Simulation summary

Mg4TeSe3 in Pm-3m, +2% biaxial strain in the (111) plane, other dimensions held; DFT-HSE06 (remark: without LO-TO splitting); top zone-centre optical mode 248 cm⁻¹
C₂CrMoTaV in P4mm, -2% uniaxial deformation along [110]; MS2; computed band gap Eg 0.0 eV
SiGe in P3m1, at 1.5 GPa; DFT (LDA) (remark: without LO-TO splitting); top zone-centre optical mode 423 cm⁻¹ [experimental value: Si0.5Ge0.5 (diamond-type random alloy, Fd-3m): highest zone-centre phonon 490 cm⁻¹ (film, 300 K, Raman scattering)]
Ga₅P₄Sb in Imm2, (100) biaxial strain, ε = +1%; PET-MAD-S 1.6 (machine-learned potential); min. optical phonon freq. at Γ (imag. as negative) 63.77 cm⁻¹
CsNO₃ in R32; vdW-DF-cx; E_form -1.3 eV/atom [experimental value: CsNO3 (P31): formation enthalpy -118.11 kcal/mol, or -1.0244 eV/atom (298 K)]
IrKS₂ in R3m; PET-OMAD-S+D3(BJ) (machine-learned potential) (remark: without LO-TO splitting); top zone-centre optical mode 355 cm⁻¹
NbB4 in Immm; AM05; E_form -0.1 eV/atom
Ba2MgS3 in P-3m1; LMBJ; CBM effective mass 0.54 m₀
Ir₂PtTi₃ in P4/mmm, (001) biaxial strain, ε = +2.4%; DFT-r2SCAN; min. optical phonon freq. at Γ (imag. as negative) 57.52 cm⁻¹
CaS₂Sr in R3̄m, ε_biax = +3% in the (101̄0) plane, all other strains zero; DFT (LDA); computed band gap Eg 2.3 eV
AgAu₂Mg₃Pd₆ in C2/m; DFT-r2SCAN; DOS within ~0.4 eV of EF 0.388 states/eV per atom; maximum phonon frequency at Γ (simulation cell) 241.3 cm⁻¹; enthalpy of mixing ΔH_mix from the P4/mmm end members MgPd₂Ag and MgPd₂Au -1.134 meV per atom
B₂Cs₂O₆Zr in R3̄m; TASK (remark: doubtful); mh* (harmonic average over directions) 1.862 m₀
Fe₂Mn₃ in P4/mmm; PET-OMat-S (machine-learned potential); polycrystalline shear modulus in the Voigt-Reuss-Hill approximation 71.60 GPa; isotropic Young's modulus in the Voigt–Reuss–Hill (VRH) scheme 190.9 GPa; elastic stiffness coefficient c11 239.3 GPa; elastic stiffness coefficient c12 168.4 GPa; elastic stiffness coefficient c13 169.1 GPa; elastic stiffness coefficient c33 222.6 GPa
CGa₂S in I4̄2d; OFR2; mh* (harmonic average over directions) 0.326 m₀
MnSi₂ in I4/mcm; BLYP+SOC; DOS within ~0.2 eV of EF 0.598 states/eV per atom
CuNi₂Pd in P2/m; LDA (VWN); DOS within ~0.4 eV of EF 1.456 states/eV per atom; spin polarization P close to the Fermi level -40.79 %; highest spin magnetic moment among all atomic sites 0.570 Bohr magnetons